DFT results

Al31InP16Sb16(1 0 1) (C2) was studied in r2SCAN, where its surface energy σ equals 0.97 J/m^2.
GaHgSbTe (R3m) was studied in HSE06, where its heat of formation equals -0.26 eV per atom.
Within r2SCAN, the Fe-Pd compound FePd3 (I4/mmm) is found to have a heat of formation of -0.15 eV per atom. As measured, FePd3 (Pm-3m) has a formation enthalpy of -63.99 kJ/mol (high-temperature direct synthesis calorimetry).
Within the study of adsorption in HSE06 (starting from r2SCAN's structures), Ba6Ga2O10(1 0 1) (I4/m) (remark: at this coverage) is found to have an adsorption energy E_ads of H at the HSE06 level of 0.24 eV.
lanthanum tin oxide (La2SnO) (I-42d) was studied in r2SCAN+rVV10, where its volume equals 27.2 Å³/atom.
Within r2SCAN, the (1 1 1) surface plane of calcium gallium oxide (Ca5Ga6O14) (Cmc2_1) is found to have a surface energy σ of 1.10 J/m^2.
Within r2SCAN, CN3Zr4 (Cmmm) (remark: 99% if the elements aren't told apart) is found to have a Wulff area fraction of the main facet family of 65 %.
The (10-12) surface of K3BrCl2 (P-3m1) was studied in r2SCAN, where its ionization potential equals 6.12 eV.
Within r2SCAN, the (1 3 1) surface plane of Ca-Cu-Sn compound CaCuSn3 (Cmmm) is found to have a surface energy σ of 0.57 J/m^2.
Within r2SCAN, the (1 2 0) surface plane of mercury cadmium tin oxide (Hg8Cd7SnO16) (C2/m) is found to have a surface energy σ of 0.45 J/m^2.
Br(i) in bixbyite indium(III) oxide was studied in r2SCAN, against HSE06's band edges, where its position of the defect's donor level below E_CBM equals 0.44 eV, its acceptor ionisation energy (EA − EV) equals 2.16 eV and its depth of the defect's deepest level from the nearer band edge equals 1.10 eV.
Within r2SCAN+rVV10, tantalum cobalt silicide (TaCoSi) (Pnma) is found to have a computed band gap of 0.00 eV.
nickel chromium selenide (Ni2CrSe4) (Imma) (element: Ni) was studied in r2SCAN, initial state alone, where its average Ni 2p3/2 binding energy in the initial-state approximation equals 852.94 eV and its site-to-site spread (max − min) of Ni 2p3/2 binding energies in the initial-state approximation equals 0.63 eV.
The (100) surface of NaCu2Ga3 (Cmcm) was studied in r2SCAN (remark: on the NaGa side of (100), N nearest to Na, H to Ga), where its r2SCAN NH3* dissociation barrier equals 1.34 eV, its DFT-r2SCAN reaction barrier for NH3 dissociation starting from the free molecule and clean surface equals 0.81 eV and its NH3 dissociation TS energy (r2SCAN) equals 0.812 eV.
scandium indium oxide (Sc2In4O9) (P-3c1) was studied in r2SCAN+rVV10, where its magnetic moment equals 0.00 Bohr magnetons per atom.
Within r2SCAN, β-aluminum titanate is found to have an elongation of the crystal's equilibrium form of 1.13, an ECS flatness of 1.14, a Wulff area fraction of the main facet family of 65 %, a mean specific surface energy of the Wulff polyhedron of 1.07 J/m^2, a nanoparticle formation energy (size 5 nm) of -3.195 eV per atom and a sphericity of the Wulff shape of 0.836.
Within r2SCAN, the Fe-Ni compound Fe3Ni (P4/mmm) is found to have a heat of formation of -0.04 eV per atom.
Within r2SCAN, the (10-10) surface plane of Sc-Co-Ru compound Sc2Co3Ru (P6_3/mmc) (remark: on (10−10), with the saddle 0.77 eV below the gas) is found to have a DFT-r2SCAN reaction barrier for H2O dissociation starting from the free molecule and clean surface of 0.00 eV.
The (1 1 0) surface plane of CdAs2 (cadmium diarsenide) (I4_122) was studied in HSE06, as a correction to r2SCAN+rVV10 (remark: about 0.7 eV more on a face of like energy), where its HSE06 ionization potential of the most stable surface equals 4.51 eV and its E_vac − EC (HSE06) equals 3.58 eV.
Within r2SCAN, the Li-Pd-Pb compound LiPd6Pb (Fm-3m) is found to have a bulk modulus B0 of 139 GPa.
Within r2SCAN, LaNi3CuZn (P2/m) is found to have a ρ_calc of 8.31 g/cm^3, a formation energy with respect to competing phases of 4 meV atom⁻¹, a cohesion energy of 4.16 eV per atom and a DOS(EF) of 0.33 per eV per atom.
Within r2SCAN, Fe2MoO4 (molybdenum ferrite) (Imma) is found to have an elongation of the crystal's equilibrium form of 1.03, an ECS flatness of 1.3, a Wulff area fraction of the main facet family of 42 %, a mean specific surface energy of the Wulff polyhedron of 0.942 J/m^2, a nanoparticle formation energy (size 5 nm) of -1.517 eV per atom and a sphericity of the Wulff shape of 0.91.
Within HSE06+D3, As7In8P (F-43m) is found to have a volume of 27.0 Å³/atom.
Within r2SCAN+rVV10, the (1 1 2) surface plane of FeAl3 (iron trialuminide) (P4_2/mnm) (ISPIN = 1) (remark: may be polar) is found to have a surface energy σ of 2.15 J/m^2.